Simulation summary

Q: What does optB88-vdW give for tetragonal CsNa₂O₄P (space group I4̄2m) (lattice fixed to that of CsNa₂VO₄) (remark: doubtful)?
A: The directionally averaged hole effective mass (harmonic mean) is 2.362 m₀.

Q: What does HSE06 give for pyrite-type zinc peroxide (uniaxial strain ε = +1.5% along [111])?
A: The average volume per atom is 9.8 Å³ per atom.

Task: estimate the r²SCAN result for monoclinic Cu₄Pd (space group C2/m).
Answer: average volume per atom 12.3 Å³ per atom
In experiments on Cu4Pd (P42/m), the volume is 12.44 Å³/atom (diffraction).

Q: What does GGA-PBEsol give for cubic CuInPdZr (space group P4̄3m)?
A: The mean density of states in a window of roughly ±0.4 eV centred on EF is 0.405 states/eV per atom.

Task: estimate the HSE06 result for orthorhombic GaLaPd₄ (space group Cmmm) (remark: doubtful: it includes the strain energy of another functional's geometry).
Answer: formation energy per atom -0.99 eV per atom

Task: estimate the GGA-PBEsol result for c-hafnium(IV) nitride (-1.5% (110) biaxial strain).
Answer: average volume per atom 10.3 Å³ per atom
Measurements on unstrained Hf3N4 (I-43d) find a volume of 10.75 Å³/atom (diffraction).

Q: What does MEAM (force field) give for orthorhombic Ni₅Pt₇ (space group Pmm2)?
A: The average volume per atom is 13.4 Å³ per atom.

Q: What does r²SCAN give for Y4SbTe3S (space group Cm)?
A: The density ρ is 5.384 g/cm³, the average nearest-neighbor distance is 2.949 Å, the lattice parameter along the a axis is 14.18 Å, the lattice parameter b is 4.235 Å, the c is 10.46 Å and the cell angle beta (conventional cell) is 118.8 deg.